First-principles data

- spinel cadmium chromium selenide: r2SCAN shear modulus 28.1 GPa, Young's modulus 74.6 GPa, Poisson ratio 0.33, density 5.60 g/cm³, hydrostatic bulk modulus 73.1 GPa, universal anisotropy index 0.65 [measured: density = 5.702 g/cm³ (spinel, X-ray density), bulk modulus = 81 GPa (powder, 300 K, synchrotron XRD in helium)]
- Ba2GaSn2 (C2/m): r2SCAN nearest neighbours (Ga–Sn) 2.81 Å, nearest neighbours (Ba–Sn) 3.36 Å, nearest neighbours (Ba–Ga) 3.53 Å
- TaMoPd4 (Pmmm, No. 47): r2SCAN bulk modulus 233 GPa
- Rb2CuScBr6 (Fm-3m, No. 225): r²SCAN+rVV10 mean Bader basin volume (Rb) 28.7 Å³, mean Bader basin volume (Cu) 12.7 Å³, mean Bader basin volume (Sc) 10.3 Å³, mean Bader basin volume (Br) 35.4 Å³
- Sr2MgGa (Fm-3m): r2SCAN colour CIELAB (L*) 85, colour CIELAB (a*) -6, colour CIELAB (b*) -1, colour CIELAB (C*) 6
- LuIrGe (Pnma, No. 62): r2SCAN nearest neighbours (Ir–Ge) 2.52 Å, nearest neighbours (Lu–Ge) 2.90 Å
- NaSr3TaS6 (R-3c, No. 167): r²SCAN shifted to the HSE06 gap refractive index at 589 nm (across c) 3.14, refractive index at 589 nm (along c) 2.83
- LuCu4Al8 (I4/mmm): r2SCAN absorption of a small sphere in water (400 to 700 nm) 8.8 μm²/μm³, absorption of a small sphere in water (700 to 1350 nm) 3.1 μm²/μm³
- Sr2CrSbO6 (P21/c, No. 14): r²SCAN+U net magnetic moment 0.00 μB per atom
- PdPt5Se12 (C2/m, No. 12): r²SCAN+rVV10 elastic constant (C46) -5.8 GPa
- Na5ErMo4O16 (I41/a): r2SCAN bulk modulus 57 GPa
- YSnF7 (P21/c, No. 14): r2SCAN mean Bader charge (Y) 2.46 e, mean Bader charge (Sn) 2.89 e, mean Bader charge (F) -0.76 e